Calculated properties

* trigonal Co6Ga2Mn3Si (P-3m1, trigonal): MACE-MPA-0 (machine-learned potential) (remark: without LO-TO splitting) ω_max(Γ) 314 cm⁻¹
* Cu3Au-type MnNi3: DFT-PBEsol C12 158.8 GPa, C44 146.2 GPa, maximum site-projected spin moment 3.063 μ_B, ν_VRH 0.278, longitudinal wave speed cL in a polycrystal 6.197 km s⁻¹, transverse sound velocity vt of the polycrystalline aggregate 3.437 km s⁻¹; vs experiment: ordered moment = 3.2 μB (for Mn, ordered alloy)
* cubic lanthanum vanadite (Pm-3m, cubic): DFT-PBEsol (remark: not the ground state) N(E) within ~0.2 eV of EF 0.554 states/eV per atom, spin polarisation of the electronic states near the Fermi level 23.22 %
* orthorhombic Co3PtSi8 (Pmmm, orthorhombic): GFN1-xTB (tight binding) incompressibility 149 GPa
* moganite (silica), ε_[001] = -1%, uniaxial: DFT-r2SCAN cell volume per atom 12.5 A^3/atom; vs experiment: unstrained SiO2 (C2/c): volume = 12.67 Å³/atom (298 K, diffraction)
* rhombohedral ordered Hf0.6Zr0.4N (R-3m, rhombohedral): PET-MAD-S 1.6 (machine-learned potential) incompressibility 219 GPa
* monoclinic Hf2S6Zr (C2/m, monoclinic): PBE+D3(BJ) lattice parameter along the a axis 18.75 Å, b lattice parameter 3.612 Å, lattice constant c 5.742 Å, calculated density 5.470 g/cm³, mean NN distance 2.537 Å, lattice parameter β (conventional cell) 90.02 °
* orthorhombic N5Nb2Ta2V (Imm2, orthorhombic), under 4 GPa: PET-OMAD-S (machine-learned potential) cell volume per atom 10.0 A^3/atom
* wurtzite gallium nitride (P6_3mc, hexagonal), ε_biax = +2% in the (0001) plane: DFT-PBEsol (remark: without LO-TO splitting) ω_max(Γ) 661 cm⁻¹; vs experiment: unstrained GaN (P63mc): highest zone-centre phonon = 692 cm⁻¹ (300 K, inelastic x-ray scattering)
* RuZrN2 (P-6m2): DFT-r2SCAN cell volume per atom 11.1 A^3/atom
* alpha-silicon nitride, ε_[11-20] = -1.5%, uniaxial: HSE06@PBE calculated minimum vertical band gap 6.253 eV; vs experiment: unstrained Si3N4 (P31c): optical gap = 5.6 eV (powder, diffuse reflectance edge)
* Ge4SOSeTe (Pm): rev-vdW-DF2 calculated minimum vertical band gap 0.515 eV
* SrBi2Ta2O9 (I4/mmm), -3% biaxial strain in the (001) plane: DFT-PBEsol calculated VBM–CBM gap 2.01 eV; vs experiment: unstrained SrBi2Ta2O9 (Cmc21): band gap = 3.94 eV (photoconductivity)
* Bi3V3N8 (Pm), -0.8% uniaxial strain along [100]: DFT-PBE lattice parameter along the a axis 7.786 Å, b lattice parameter 3.392 Å, lattice constant c 9.402 Å, calculated density 6.336 g/cm³, mean NN distance 1.941 Å, shortest Bi nearest-neighbour distance 2.215 Å
* monoclinic GeNi2Pt2Si3 (Pm, monoclinic), uniaxially strained by +1.5% along [010], zero transverse strain: DFT-PBE N(E) within ~0.2 eV of EF 0.246 states/eV per atom
* orthorhombic TaTiW2 (Pmmm, orthorhombic): EAM (force field) cell volume per atom 16.7 A^3/atom